Formula & Symmetry & Method & Theoretical band gap [eV] & experimental value \\
\hline
NaAsSe2 & Cc & GW (G₀W₀@r²SCAN) & 2.2 & NaAsSe2 (Pc): optical gap 1.87 eV (roughly, from a Tauc plot that assumes a direct gap, at room temperature, by diffuse reflectance, on a powder) \\